Task: estimate the r²SCAN+U result for RbMgTiF6 (space group Imma).
Answer: atomic volume 15.4 Å^3/atom

Q: What does r2SCAN give for Ta3Mo (space group Pmma)?
A: The atomic volume is 17.4 Å^3/atom.

Task: estimate the r2SCAN result for SrHfTeO6 (space group P-31c).
Answer: atomic volume 14.7 Å^3/atom

Task: estimate the r2SCAN result for Ir6CuGa5 (space group Cmmm).
Answer: atomic volume 13.6 Å^3/atom

Q: What does r²SCAN+rVV10 give for C2H4LiO5P (space group P21/c)?
A: The atomic volume is 9.4 Å^3/atom.

Q: What does r2SCAN give for PdAg2Zn3 (space group P4/mmm)?
A: The atomic volume is 15.0 Å^3/atom.

Q: What does r²SCAN+rVV10 give for P11H3 (space group Cm)?
A: The atomic volume is 19.1 Å^3/atom.

Task: estimate the r²SCAN+rVV10 result for Na2CeInTe4 (space group P2/m).
Answer: atomic volume 31.7 Å^3/atom

Q: What does r2SCAN give for SrCu2Au4 (space group I4/mmm)?
A: The atomic volume is 18.4 Å^3/atom.

Task: estimate the r²SCAN+U result for SrCa7Mn6Ti2O22 (space group P1).
Answer: atomic volume 11.5 Å^3/atom

Experiment gives La5Sn3Cl (P63/mcm) a volume of 30.57 Å³/atom (diffraction).
Q: What does r2SCAN give for La5Sn3Cl (space group P63/mcm)?
A: The atomic volume is 31.3 Å^3/atom.

Q: What does r2SCAN give for Nb6WIn (space group Pm-3)?
A: The atomic volume is 18.1 Å^3/atom.